crystal & space group & system & theory & volume [Å³/atom] & measured \\
\hline
cubic BaO$_{6}$SnSrZr & F$\bar{4}$3m & - & rigid-ion Morse (force field) & 14.2 & - \\
rhombohedral Br$_{6}$PbTi & R3 & - & vdW-DF2 & 33.1 & - \\
monoclinic CoGe$_{4}$Ni$_{2}$Ru & Pm & +1.2% uniaxial strain along [010] & PBEsol & 13.4 & - \\
hexagonal gold monoselenide (AuSe) & P6$_{3}$/mmc & - & PBE+D4 & 20.8 & volume 19.81 Å³/atom (diffraction) \\